First-principles data

crystal & symmetry & measured & theory & volume at 300 K with vibrations by a learned potential [Å³ per atom] \\
\hline
Ti$_{2}$O$_{3}$ (titanium(III) oxide) & R$\bar{3}$c, #167 & volume = 10.53 Å³/atom (diffraction) & a learned potential, at 300 K with vibrations, on a structure that the potential relaxed and DFT didn't & 10.40 \\
As$_{2}$Pd$_{7}$Pm & Fm$\bar{3}$m, #225 & - & a learned potential, at 300 K with vibrations, on a structure that the potential relaxed and DFT didn't & 16.44 \\
LiN$_{3}$Ti$_{2}$ & Immm, #71 & - & a learned potential, at 300 K with vibrations, on a structure that the potential relaxed and DFT didn't & 9.36 \\
Ag$_{9}$C$_{3}$Ti$_{4}$ & R$\bar{3}$m, #166 & - & a learned potential, at 300 K with vibrations, on a structure that the potential relaxed and DFT didn't & 14.87 \\
CaMgNi$_{4}$ & F$\bar{4}$3m, #216 & - & a learned potential, at 300 K with vibrations, on a structure that the potential relaxed and DFT didn't & 14.45 \\
Cu$_{6}$Ga$_{5}$Mn$_{13}$Te$_{24}$ & C222, #21 & - & a learned potential, at 300 K with vibrations, on a structure that the potential relaxed and DFT didn't & 29.62 \\
Co$_{2}$OSiV$_{3}$ & Fd$\bar{3}$m, #227 & - & a learned potential, at 300 K with vibrations, on a structure that the potential relaxed and DFT didn't & 10.93 \\